DFT results

We ran r2SCAN+rVV10 on trigonal Cd2MgP2 (#164) (remark: without LO-TO splitting) and found that its maximum zone-center phonon frequency (no LO-TO splitting) is 254 cm^-1.

When orthorhombic CdSiP2 (#29) is calculated with r2SCAN+rVV10 (remark: without LO-TO splitting), the maximum zone-center phonon frequency (no LO-TO splitting) is 502 cm^-1.

We ran r2SCAN+rVV10 on orthorhombic GaNaSeS (#46) (remark: without LO-TO splitting) and found that its maximum zone-center phonon frequency (no LO-TO splitting) is 364 cm^-1.

We ran r2SCAN+rVV10 on NbO2Cl (P21/m) (remark: without LO-TO splitting) and found that its maximum zone-center phonon frequency (no LO-TO splitting) is 732 cm^-1.

When orthorhombic UBaNa2OS4 (#44) is calculated with DFT (r2SCAN) (remark: without LO-TO splitting), the maximum zone-center phonon frequency (no LO-TO splitting) is 384 cm^-1.

We ran DFT (r2SCAN) on RbAlO2 (I-42d) (remark: without LO-TO splitting) and found that its maximum zone-center phonon frequency (no LO-TO splitting) is 889 cm^-1.

When triclinic NiP8 (#1) is calculated with DFT (r2SCAN) (remark: without LO-TO splitting), the maximum zone-center phonon frequency (no LO-TO splitting) is 479 cm^-1.

We ran DFT-PBEsol on orthorhombic BaS2C2N2 (#58) (remark: without LO-TO splitting) and found that its maximum zone-center phonon frequency (no LO-TO splitting) is 2101 cm^-1.

We ran r2SCAN+rVV10 on orthorhombic VAgRb2Se4 (#70) (remark: without LO-TO splitting) and found that its maximum zone-center phonon frequency (no LO-TO splitting) is 370 cm^-1.

We ran DFT (r2SCAN) on Si2O(PO4)2 (P-1) (remark: without LO-TO splitting) and found that its maximum zone-center phonon frequency (no LO-TO splitting) is 1234 cm^-1.

When rhombohedral W3Cd2Cs2O12 (#146) is calculated with DFT (r2SCAN) (remark: without LO-TO splitting), the maximum zone-center phonon frequency (no LO-TO splitting) is 1002 cm^-1.

We ran DFT (r2SCAN) on tetragonal Hg6K2S7 (#113) (remark: without LO-TO splitting) and found that its maximum zone-center phonon frequency (no LO-TO splitting) is 356 cm^-1.

In experiments on ZrGeO4 (I41/a), the highest zone-centre phonon is 802 cm⁻¹ (powder, Raman spectroscopy). We ran DFT (r2SCAN) on scheelite-type ZrGeO4 (remark: without LO-TO splitting) and found that its maximum zone-center phonon frequency (no LO-TO splitting) is 794 cm^-1.

We ran hybrid DFT (HSE06) on monoclinic BeAsP (#4) (remark: without LO-TO splitting) and found that its maximum zone-center phonon frequency (no LO-TO splitting) is 629 cm^-1.

When TlBa2AgTe4 (I-42m) is calculated with DFT (r2SCAN) (remark: without LO-TO splitting), the maximum zone-center phonon frequency (no LO-TO splitting) is 142 cm^-1.

We ran r2SCAN+rVV10 on monoclinic SrGeP2S6 (#4) (remark: without LO-TO splitting) and found that its maximum zone-center phonon frequency (no LO-TO splitting) is 644 cm^-1.